Formula; Space group; Case; experiment; Method; Remark; Mean atomic volume [Å3/atom]
F1 O4 Se1 Tl3; I4/mcm, No. 140; uniaxially strained by -1.2% along [001]; -; r2SCAN meta-GGA; -; 18.7
Be7 Cd1 S5 Se3; P3m1, No. 156; -; -; SevenNet-0 (machine-learned potential); -; 16.7
C2 Cr1 Fe1 Na6 O14 Si2; Pm, No. 6; -; -; DFT (PBEsol); not the ground state; 11.6
Mo2 Os1 Te4; P1̄, No. 2; -; -; DFT (PBEsol); -; 24.7
Br1 O4 Y3; P4/mmm, No. 123; -; -; MACE-MPA-0 (machine-learned potential); -; 17.6
Cr5 Ta3; Cmmm, No. 65; uniaxially strained by -1.5% along [010]; -; DFT (PBEsol); -; 13.5
C₈H₁₀ClNO; P1̄, No. 2; -; -; HSE06+D3; -; 9.4
CdSn3Se4; R-3m; -; -; MACE-MPA-0 (machine-learned potential); -; 26.7
VAl2Fe; Cmme; -; -; DFT (PBEsol); -; 12.9
In2AlNAs2; P-3m1; -; -; PET-OMAD-S (machine-learned potential); -; 17.6
Mo4 Nb1 W2; C2/m, No. 12; external pressure of 4 GPa; -; CHGNet 0.3.0 (machine-learned potential); -; 16.1
C2 Sn3; I4̄m2, No. 119; -; -; DFT (PBEsol); -; 18.2
Co1 Ge1 Sr2; R3m, No. 160; uniaxially strained by -2% along [0001]; -; PET-OMat-S (machine-learned potential); -; 30.8
Mo1 Ti1 V2; Fm3̄m, No. 225; -; -; HSE06 hybrid DFT; -; 14.4
Co1 Nb7; Im3̄m, No. 229; -; -; HISS; -; 17.2
MoRu3; Pmm2; -; -; MACE-MPA-0 (machine-learned potential); -; 14.4
Ni12AlAs3; P4/mmm; -; -; r2SCAN+rVV10; -; 11.0
WCo; Pmma; -; -; BLYP; -; 13.7
F6 Mg1 V1; R3̄, No. 148; -; -; DFT (PBEsol); -; 13.3
Bi1 Na1 S2; R3̄m, No. 166; P3̄m1 symmetry prior to optimization; -; DFT (PBEsol); -; 23.4
F1 Gd1 O1; Cmme, No. 67; -; -; DFT (PBEsol); -; 12.0
YCu2AlGa; I4mm; at 20 GPa; -; SevenNet-l3i5 (machine-learned potential); -; 14.7
Cl4 Cu2 Mg1; Aem2, No. 39; -; -; GFN1-xTB (tight binding); -; 23.1
C1 Ga1 W2; R3m, No. 160; -; -; DFT (PBEsol); -; 13.0
Cd2 S1 Sn1 Te2; P3̄m1, No. 164; -; -; r2SCAN meta-GGA; -; 26.7
As2 O3; P4̄2₁c, No. 114; -; As2 O3 (P21/c): volume = 15.41 Å³/atom (diffraction); PET-OMat-S+D3(BJ) (machine-learned potential); -; 15.9
Ni4Co2AuIn3; Pm; -; -; HSE06 hybrid DFT; doubtful; 16.2
Sn1 Sr2 Te3; P3̄m1, No. 164; -; -; DFT (PBEsol); -; 34.7
Mo1 O6 W2; P3̄1m, No. 162; -; -; HSE06 hybrid DFT; -; 10.6
TlSe-type InGaSe2; I4/mcm; started as I4/mcm; -; DFT (PBEsol); -; 24.5
Ga1 Pd1 Sc1; P6̄m2, No. 187; -; -; r2SCAN meta-GGA; -; 17.4
Al5 As1 Ga3 N7; P3m1, No. 156; -; -; PET-OMat-S (machine-learned potential); -; 12.5